[rVV10] trigonal ordered Sn0.25Si0.25Ge0.5 (P3m1, trigonal), biaxial ε∥ = +3%, (0001) plane: density of states at the Fermi energy = 0.105 states/eV per atom, strain energy per atom = 17.49 meV/atom, mean in-plane stress (negative in compression) = 3.313 GPa
[LAK] tetragonal BaCaTiNbO6 (P4mm, tetragonal), pressure: 15 GPa: density of states at the Fermi energy = 0.198 states/eV per atom
[PW91] β-manganese dioxide (P42/mnm, tetragonal), biaxial ε∥ = +2.4%, (001) plane: density of states at the Fermi energy = 0.265 states/eV per atom, maximum local spin moment = 2.378 Bohr magnetons [expt.: unstrained MnO2 (rutile, P42/mnm): ordered moment 2.34 μB (for Mn, neutron scattering)]
[GGA-PBE] CaGa2 (R-3m): density of states at the Fermi energy = 0.616 states/eV per atom
[r²SCAN] trigonal Mn2AsBr (P3m1, trigonal), pressure: 4 GPa: density of states at the Fermi energy = 0.375 states/eV per atom, average Fermi velocity = 2.609 10⁵ m/s, maximum local spin moment = 3.636 Bohr magnetons
[DFT-LDA] IrMoO4 (Cmmm), at 10 GPa (remark: not the ground state): density of states at the Fermi energy = 0.549 states/eV per atom, electron spin polarization in an energy window around EF = 22.22 %, maximum local spin moment = 0.191 Bohr magnetons
[DFT-LDA] tetragonal Fe2CoNi intermetallic (P4/mmm, tetragonal), -2.25% strain along the [100] axis, no transverse cell relaxation: density of states at the Fermi energy = 1.333 states/eV per atom, average Fermi velocity = 2.601 10⁵ m/s, electron spin polarization in an energy window around EF = 1.53 %, maximum local spin moment = 2.300 Bohr magnetons
[WC+SOC] Al2PSb (R-3m): density of states at the Fermi energy = 0.369 states/eV per atom
[GGA-PBE] NiCu (P-6m2): density of states at the Fermi energy = 0.769 states/eV per atom, average Fermi velocity = 3.813 10⁵ m/s
[TPSS] cubic antimony (Sb) (Pm-3m, cubic): density of states at the Fermi energy = 0.478 states/eV per atom, average Fermi velocity = 16.22 10⁵ m/s, arithmetic mean of the Voigt and Reuss shear moduli = 22.02 GPa, Young's modulus E in the Hill approximation = 58.73 GPa, elastic stiffness constant C11 = 146.2 GPa, elastic stiffness constant C12 = 15.05 GPa [expt.: Sb (R-3m): shear modulus 20.6 GPa; Sb (rhombohedral, R-3m): Young's modulus 78 GPa]
[revPBE] NbN (Fm-3m), at 9 GPa: density of states at the Fermi energy = 0.466 states/eV per atom, average Fermi velocity = 8.390 10⁵ m/s
[GGA-PBEsol] cubic Si4Ge3C (P-43m, cubic), uniaxial strain ∥ [111]: -0.5%: density of states at the Fermi energy = 0.057 states/eV per atom